First-principles data

GGA-PBEsol gives CoMo2Ni (110) in Pmmm (8.6 Å film) (remark: doubtful: it includes the strain energy of another functional's geometry) an E_surf of 2.8 J m-2.
r²SCAN+rVV10 predicts that CaI8Pb3 in P-3m1 has a bulk elastic modulus of 14 GPa.
In the lab, Cs2LiGaF6 (P-3m1) shows a = 6.249, c = 5.086 Å (diffraction). GGA-PBEsol predicts that Cs2LiGaF6 in P-3m1 has a unit-cell parameter a of 6.196 Å and a c lattice constant of 5.073 Å.
GGA-PBEsol predicts that Ba2H3NO6 in P-62m has a heat of formation of -1.7 eV atom⁻¹.
HSE predicts that a sheet of WMoS4 in Cm (2 layers) (remark: doubtful) has an electron affinity of 3.9 eV.
GGA-PBEsol gives MnP-type PdSi (010) (3.5 Å film) (remark: doubtful: it includes the strain energy of another functional's geometry) an E_surf of 1.5 J m-2.
bond-order (force field) predicts that Zn3CdTe4 in P63mc has a mixing energy relative to CdTe and ZnTe in the P63mc structure of 0.106 meV per atom.
GGA-PBEsol gives the V_{Mg} (q = 0) defect in zinc-blende MgSe (32-atom cell) an average nearest-neighbor outward relaxation at the defect site of -0.071 Å and a largest displacement of a host atom of 0.071 Å.
r²SCAN predicts that the (100) surface of AgO4I in I-42m (10.4 Å film) has an ionization potential (IP) of 6.9 eV.
GGA-PBEsol predicts that C3Ge2Si4Sn (11-20) in R3m (7.0 Å film) has an electron work function of 4.6 eV.
GGA-PBE gives the O_{C} defect (site 1 of 2) in C3HfTa2 in C2/m (1 in 15) a ΔE_sub of -2.5 eV.
DFT-LDA predicts that the Ge_{Te} (q = 0) defect (next to 6 Sb) in GeSSb2Te3 in R3m (28-atom cell, from the pure elements) has an E_f of 1.2 eV.